(11-20) Zn4CdSe2Te3 surface (#160), slab thickness = 6.3 Å / HISS / calculated bandgap: 2.90 eV
ZnRhIrTa (#119), neutral tantalum on the zinc site (Ta_{Zn}), relative to the pure elements, supercell of 32 atoms / SevenNet-0 (machine-learned potential) (remark: doubtful: it relaxed to a cell whose proportions differ from the given one's by over 8%) / E_form: 0.44 eV
chalcopyrite AlAgSe2 (#122), zirconium substitutional on silver (Zr_{Ag}), substitution level 1/10 / DFT-PBEsol (remark: doubtful: the moment doesn't fit the electron count, so bands are partly filled on this k-mesh) / calculated widest DOS gap near the Fermi level EF: 1.027 eV / calculated energy of the lowest unoccupied state relative to the highest occupied state: 0.000 eV; vs measured: undoped AlAgSe2 (I-42d): band gap 2.7 eV (powder, diffuse reflectance)
(100) Cu2NiMn surface (#119), slab thickness = 7.2 Å / MS-B86bl / electronic density of states near the Fermi level (within about 0.2 eV): 0.417 states/eV per atom / spin polarisation near the Fermi level: -14.92 % / largest local spin magnetic moment μ_spin: 4.130 Bohr magnetons
GaCr3N (#166), cadmium substitutional on gallium (Cd_{Ga}), substitution level 1/7 / DFT-r2SCAN / electronic density of states near the Fermi level (within about 0.4 eV): 0.940 states/eV per atom
TiTaNb (P3m1), neutral Ta-on-Nb antisite, 27-atom cell / DFT-r2SCAN / mean outward relaxation of the nearest neighbours around the defect: 0.010 Å / maximum change in position of a host atom: 0.020 Å
KRbN6 (#97) / WC / formation energy from the elements: -0.18 eV per atom
OsRb2F6 (#225) / r2SCAN+D3(BJ)-ATM (remark: doubtful: the cell's symmetry or starting geometry may have kept it from a lower structure) / calculated bandgap: 0.00 eV
Co4AlB (I422) / vdW-DF / magnetic moment: 0.68 μB/atom
Al2PtCa, (11-20)-oriented film, thickness ≈ 9 Å, indices referred to the ordered cell, In substituted for the outermost Al / DFT-r2SCAN / electronic density of states near the Fermi level (within about 0.2 eV): 0.486 states/eV per atom
AlFe3Y2 (#194) / DFT-HSE06 / magnetic moment: 1.19 μB/atom
(110) Hf3Co2Si4 surface (#12), slab thickness = 3.6 Å / DFT-PBEsol / calculated bandgap: 0.00 eV
(10-10) AlNi5 surface (#189), slab thickness = 11.2 Å / r2SCAN+rVV10 / magnetic moment: 0.43 μB/atom
La6GeP2Te3 (#2) / DFT-HSE06 / electronic density of states near the Fermi level (within about 0.4 eV): 0.313 states/eV per atom
B2 IrAl (Pm-3m), As substituting for Ir, 1 in 16 / AM05 (remark: doubtful: it includes the strain energy of another functional's geometry) / substitution energy E_sub: 3.34 eV
RuP3 (P-1), (001) surface, 18.1 Å film / HSEsol / calculated bandgap: 0.00 eV
(11-20) Cu3Ag5 surface (#160), slab thickness = 5.6 Å / DFT-PBEsol (remark: doubtful: the k-mesh, or the interpolation on it, may be too coarse) / electron work function: 4.34 eV
Pb7MgSe4S4 (#8) / PET-OMAD-S (machine-learned potential) / Voigt–Reuss–Hill shear modulus: 23.65 GPa / isotropic Young's modulus in the Voigt–Reuss–Hill (VRH) scheme: 60.95 GPa / Γ-point frequency of the computational cell's topmost phonon branch: 223.2 cm^-1 / MgPb7Se8–MgPb7S8 mixing energy (C2/m endmembers as reference): 7.479 meV per atom / VRH Poisson's ratio: 0.289 / longitudinal wave speed cL in a polycrystal: 3.231 km/s
Ge3AsP2 (#12), 2D sheet, 1L / rVV10 / cleavage energy: 0.43 J m⁻²
ZrSe2Br2 (#2), 2D sheet, 1L / rVV10 / cleavage energy: 0.30 J m⁻²
SnNiFeO4 (#74) / PBEsol+DMFT / largest screened d-shell local moment in the paramagnetic phase: 3.851 Bohr magnetons / maximum instantaneous local moment of a d shell: 3.870 Bohr magnetons
Zn2BaSb2, (100)-oriented film, roughly 13 angstroms thick, using the ordered phase's crystallographic axes / optB88-vdW / electronic density of states near the Fermi level (within about 0.2 eV): 0.383 states/eV per atom
InAl5As5Sb (Cm), neutral As vacancy (site 2 of 5), 36-atom cell / HISS / largest local spin magnetic moment μ_spin: 0.123 Bohr magnetons
(10-10) AlZn2Pd6La3 surface (#164), slab thickness = 9.8 Å / DFT-PBEsol / electronic density of states near the Fermi level (within about 0.2 eV): 0.569 states/eV per atom